r2SCAN predicts that a (001) slab of B20 manganese silicide (P2_13) (8.9 Å film) has a magnetic moment of 1.05 μB per atom.

r2SCAN predicts that a (10-10) slab of Sn2NiF6 (P-3) (15.2 Å film) has a magnetic moment of 0.22 μB per atom.

BEEF-vdW gives NdIrSi3 (I4mm) a magnetic moment of 0.65 μB per atom.

r2SCAN gives Sc2Ti3Mn3P4 (Pmm2) (remark: doubtful) a magnetic moment of 0.55 μB per atom.

r2SCAN predicts that Mg2TiAu3 (P4/mmm) has a magnetic moment of 0.19 μB per atom.

r2SCAN predicts that ZrFe2Al (Immm) (remark: doubtful: the cells may be in different spin or electronic states, so their differences needn't come from the stated change) has a magnetic moment of 1.13 μB per atom.

optPBE-vdW gives a (001) slab of copper(II) orthovanadate (about 12 Å thick) a magnetic moment of 0.08 μB per atom.

PBEsol gives the (110) surface of Cs2InCrI6 (Fm-3m) (8.3 Å film) (remark: not the ground state) a magnetic moment of 0.30 μB per atom.

HSE06 predicts that a (101) slab of CaCu4Zn2 (about 8 Å thick (on the ordered crystal's own axes), with Mn for the outermost Cu) has a magnetic moment of 1.25 μB per atom.

PBEsol gives the (010) surface of MnCr2WO8 (Cmmm) (9.6 Å film) (remark: not the ground state) a magnetic moment of 0.72 μB per atom.

PBEsol+SOC predicts that a (0001) film of Pt2Cu (about 13 Å thick, with Ni for the outermost Pt) has a magnetic moment of 0.21 μB per atom.

rMS-RPBEl gives a (11-20) slab of RbFeO6I (P312) (10.1 Å film) a magnetic moment of 0.33 μB per atom.

HSE06 predicts that Ni3Fe (P4/nmm) has a magnetic moment of 1.31 μB per atom. When Ni3Fe (Pm-3m) is measured, the saturation moment per atom is 1.183 μB (magnetic induction).

r2SCAN predicts that a (10-10) slab of CoPt2Ni (R-3m) (7.7 Å film) has a magnetic moment of 0.91 μB per atom.

r2SCAN gives a (110) slab of TiMnIrSn (F-43m) (4.4 Å film) (remark: doubtful) a magnetic moment of 0.76 μB per atom.

PBEsol predicts that a (111) slab of TmAl3 (Pm-3m) (4.8 Å film) (remark: doubtful) has a magnetic moment of 0.28 μB per atom.

r2SCAN predicts that a (110) slab of CoNiZnGe (F-43m) (8.1 Å film) has a magnetic moment of 0.36 μB per atom.

rVV10 predicts that Mn2CoS6 (C2/m) has a magnetic moment of 0.59 μB per atom.

PBEsol+SOC gives a (010) slab of Gd2B3C2 (Cmmm) (13.6 Å film) a magnetic moment of 2.00 μB per atom.

PBEsol gives BaMnWO6 (P312) a magnetic moment of 0.33 μB per atom.

LDA predicts that MnCoPtAl (F-43m) has a magnetic moment of 1.25 μB per atom.

PBEsol gives a (100) slab of ReCr2O6 (P4_2/mnm) (9.0 Å film) a magnetic moment of 0.59 μB per atom.

r2SCAN+rVV10 predicts that a (110) slab of TaMnFeSn (F-43m) (8.6 Å film) has a magnetic moment of 1.23 μB per atom.

PBEsol gives L12 Fe3Ni a magnetic moment of 1.59 μB per atom.